First-principles data

crystal; space group; case; expt.; theory; remark; result
UTa₄C₅; R3̄m, no. 166; -; -; r2SCAN; the magnetic order is undecided; "maximum atomic magnetic moment μ_max 0.99 μB; saturation magnetisation μ_0M_s 0.00 T; Fermi-level spin polarization magnitude 0.0 %; energy by which FM order is favored over the best competing order -2 meV per magnetic atom"
Sc2H; P3m1; -; -; PBE; -; mean atomic volume 17 Å³/atom
Y₃Pt₂HgPb₃; I4̄m2, no. 119; spin-restricted; -; r2SCAN; -; "mass per unit volume 10.45 g/cc; cohesion energy 4.48 eV per atom; density of states at the Fermi level 0.40 per eV per atom"
AgAuHgP₂; Cmcm, no. 63; -; -; r2SCAN+rVV10; -; magnetic moment 0.0 μB per atom
Na₂CeI₆; R3̄, no. 148; -; -; r2SCAN+rVV10; -; magnetic moment 0.0 μB per atom
LiCrTcO₄; Imm2, no. 44; -; -; r2SCAN; -; mean atomic volume 10 Å³/atom
KLa₅Bi₂Se₆; C2, no. 5; -; -; r2SCAN; -; formation energy from the elements -1.9 eV per atom
SrZnO2; Pnma; -; SrZnO2 (Pnma): band gap 3.95 eV (nanostructure, optical absorption edge); TASK; -; theoretical Eg 3.8 eV
BaCd(CO₃)F₂; P6₃/mmc, no. 194; -; -; r2SCAN; -; formation energy from the elements -2.5 eV per atom
disodium hexafluorozirconate; P312, no. 149; -; -; r2SCAN0; -; formation energy from the elements -3.7 eV per atom
Fe2OF4; Ima2; -; -; r2SCAN+U; -; magnetic moment 0.0 μB per atom
RbEuGdF6; P-6; -; -; PBE; -; magnetic moment 0.0 μB per atom
yttrium oxyiodide; P4/nmm, no. 129; -; -; vdW-DF-cx; -; "mass per unit volume 5.54 g/cc; decomposition energy (negative if stable) -123 meV atom⁻¹"
PtSnS; P213; -; PtSnS (orthorhombic): density 10.06 g/cm³ (X-ray density); PBE; -; "mass per unit volume 9.63 g/cc; decomposition energy (negative if stable) -78 meV atom⁻¹; cohesion energy 4.49 eV per atom"
hafnium tungstate; C2, no. 5; -; -; r2SCANh; -; magnetic moment 0.0 μB per atom
CsVBr₃; P6₃/mmc, no. 194; -; -; HSE06; -; "HSE06 band gap reduction on ferromagnetic spin alignment 1.08 eV; HSE06 electronic gap with all magnetic moments aligned parallel 3.01 eV"
Li₂Mn₂(SO₄)₃; I4̄, no. 82; -; -; r2SCAN+U; -; magnetic moment 0.0 μB per atom
Li₁₀Sm₂Zn₃; I4/mmm, no. 139; -; -; r2SCAN; -; "mass per unit volume 2.97 g/cc; decomposition energy (negative if stable) 33 meV atom⁻¹; density of states at the Fermi level 0.53 per eV per atom"
Rb₂NiF₅; P4/mmm, no. 123; transition: Néel; -; r2SCAN+U fit to orders; -; "Curie–Weiss temperature ΘCW from exchange parameters fitted to magnetic orderings -293 K; magnon bandwidth W from a fit to the energies of magnetic configurations 145 meV; spin-wave velocity (total-energy mapping) 88.1 km s⁻¹"
CuFeOF₃; P1̄, no. 2; -; -; r2SCAN+rVV10; -; "maximum atomic magnetic moment μ_max 3.81 μB; saturation magnetisation μ_0M_s 0.00 T; energy by which FM order is favored over the best competing order -5 meV per magnetic atom"
magnesium ferrite; Imma, no. 74; -; -; r2SCAN; -; theoretical Eg 0.8 eV
RbNaVSe₃; C2/c, no. 15; -; -; HSE06; -; theoretical Eg 1.3 eV
Y3Al; Pm-3m; -; -; r2SCAN; -; bulk modulus 49 GPa
BaSiO₂Cl₂; P6₃/mmc, no. 194; -; -; r2SCAN+rVV10; -; formation energy from the elements -3.0 eV per atom
CsKSe; Pnma, no. 62; -; -; HSE06; -; theoretical smallest direct gap 3.19 eV
Rb₃LaBr₆; R3, no. 146; -; -; an optimally tuned hybrid (PBE-based); -; "optimally tuned short-range exact-exchange fraction 52.2 %; Wannier spread Ω of the orbital used for tuning 1.79 Å²"
WReB; P4/mbm, no. 127; -; -; r2SCAN; -; formation energy from the elements -0.2 eV per atom
Heusler Fe₂CrSi; -; -; saturation moment per atom 0.5125 μB (polycrystal, 5 K, saturation magnetisation); r2SCAN; -; "maximum atomic magnetic moment μ_max 1.95 μB; saturation magnetisation μ_0M_s 0.00 T; energy by which FM order is favored over the best competing order -50 meV per magnetic atom"
GdHg₅; P6₃22, no. 182; -; -; r2SCAN; -; "mass per unit volume 13.05 g/cc; decomposition energy (negative if stable) 62 meV atom⁻¹; cohesion energy 1.27 eV per atom; density of states at the Fermi level 0.39 per eV per atom"
hexagonal germanium oxide; -; -; density 4.228 g/cm³ (hexagonal, α-quartz type), cohesive energy 4.9094 eV per atom (hexagonal, 0 K); r2SCAN+rVV10; -; "mass per unit volume 4.39 g/cc; cohesion energy 5.01 eV per atom"
LaPd3Pt2; Imm2; -; -; r2SCAN; -; magnetic moment 0.0 μB per atom
lithium manganese(III) oxide; Pmmn, no. 59; u: 9.0, double counting: following, kelvin: 600; -; PBEsol+DMFT at 600 K with U = 9 eV; -; magnetic-ion character at the poorer band edge in DMFT, set to 0 if gapless or if a wide band determines the gap 56 %